{"formula": "orthorhombic PmIrSi₂", "sg": "Cmcm", "xc": "r²SCAN", "atomic volume [Å³ per atom]": 18.6}
{"formula": "monoclinic Mg₄FeO₅", "sg": "C2/m", "xc": "r2SCAN+U+rVV10", "atomic volume [Å³ per atom]": 9.4}
{"formula": "rhombohedral MgZnTeSe", "sg": "R3m", "xc": "r²SCAN", "atomic volume [Å³ per atom]": 27.6}
{"formula": "orthorhombic Ti₃TaN₂", "sg": "Cmcm", "xc": "r²SCAN", "atomic volume [Å³ per atom]": 12.6}
{"formula": "Zr5Si4", "sg": "P41212", "xc": "r²SCAN", "atomic volume [Å³ per atom]": 18.5}
{"formula": "trigonal Hf₂Zr₆N", "sg": "P-3m1", "xc": "r²SCAN", "atomic volume [Å³ per atom]": 21.1}
{"formula": "orthorhombic CuCd₆", "sg": "Cmcm", "xc": "r²SCAN", "atomic volume [Å³ per atom]": 20.0}
{"formula": "AgAu5", "sg": "Cm", "xc": "r²SCAN", "atomic volume [Å³ per atom]": 17.5}
{"formula": "cubic BaFeO₃", "sg": "Pm-3m", "xc": "r²SCAN", "atomic volume [Å³ per atom]": 12.2, "experimental value": "BaFeO3 (R3m): volume = 13.08 Å³/atom (293 K, diffraction)"}
{"formula": "orthorhombic CuAsSe", "sg": "Pnma", "xc": "r²SCAN", "atomic volume [Å³ per atom]": 21.4, "experimental value": "CuAsSe (Pbcn): volume = 21.29 Å³/atom (diffraction)"}
{"formula": "tetragonal Cu₃SiTe₄", "sg": "I-42m", "xc": "r²SCAN", "atomic volume [Å³ per atom]": 25.6}
{"formula": "orthorhombic As₂SO₆", "sg": "P2₁2₁2", "xc": "r2SCAN+rVV10", "atomic volume [Å³ per atom]": 13.9, "experimental value": "volume = 14.12 Å³/atom (diffraction)"}
{"formula": "Gd5Pd2Sb", "sg": "I4/mcm", "xc": "r²SCAN", "atomic volume [Å³ per atom]": 26.5}
{"formula": "cubic BaSrCaMoO₆", "sg": "F-43m", "xc": "HSE", "atomic volume [Å³ per atom]": 14.3}
{"formula": "monoclinic ScSbS₃", "sg": "P2₁/m", "xc": "r²SCAN", "atomic volume [Å³ per atom]": 24.1}
{"formula": "tetragonal YCoPO", "sg": "P4/nmm", "xc": "r²SCAN", "atomic volume [Å³ per atom]": 14.4}
{"formula": "monoclinic Sc₂Ni₆Si", "sg": "C2/m", "xc": "r²SCAN", "atomic volume [Å³ per atom]": 12.8}
{"formula": "chalcopyrite LiAlTe₂", "xc": "r2SCAN+rVV10", "atomic volume [Å³ per atom]": 29.8}
{"formula": "trigonal Hf₂MoC₃", "sg": "P-3m1", "xc": "r²SCAN", "atomic volume [Å³ per atom]": 11.7}
{"formula": "hexagonal Ti₄GaN₂", "sg": "P6₃/mmc", "xc": "r²SCAN", "atomic volume [Å³ per atom]": 12.7}
{"formula": "monoclinic Al₁₅C₈BiS₈", "sg": "C2", "xc": "r2SCANh", "atomic volume [Å³ per atom]": 15.7}
{"formula": "monoclinic Rb₂Ca₆Si₄O₁₅", "sg": "P2/c", "xc": "r²SCAN", "atomic volume [Å³ per atom]": 13.3}
{"formula": "triclinic Cu₂₁Ag₁₉", "sg": "P1", "xc": "r²SCAN", "atomic volume [Å³ per atom]": 14.3}
{"formula": "cubic GaAl₃As₄", "sg": "P-43m", "xc": "HSE", "atomic volume [Å³ per atom]": 22.9}
{"formula": "monoclinic BiIn(BO₃)₂", "sg": "C2", "xc": "HSE", "atomic volume [Å³ per atom]": 15.7}
{"formula": "orthorhombic CdFe₂O(PO₄)₂", "sg": "Pnma", "xc": "r2SCAN+U", "atomic volume [Å³ per atom]": 11.8}
{"formula": "BaSrHfSnO6", "sg": "F-43m", "xc": "r2SCAN+rVV10", "atomic volume [Å³ per atom]": 13.9}
{"formula": "trigonal La₈Ti₈NbSb₇O₄₈", "sg": "P312", "xc": "HSE", "atomic volume [Å³ per atom]": 13.5}
{"formula": "tetragonal Y₄Mg₃Zn", "sg": "P4/mmm", "xc": "r2SCAN+rVV10", "atomic volume [Å³ per atom]": 26.1}
{"formula": "LaGeSb", "sg": "Cmcm", "xc": "r²SCAN", "atomic volume [Å³ per atom]": 27.4}
{"formula": "NaHfSb2", "sg": "R-3m", "xc": "r2SCAN+rVV10", "atomic volume [Å³ per atom]": 27.1}
{"formula": "Na4NpSe5", "sg": "I4/m", "xc": "r²SCAN", "atomic volume [Å³ per atom]": 25.3}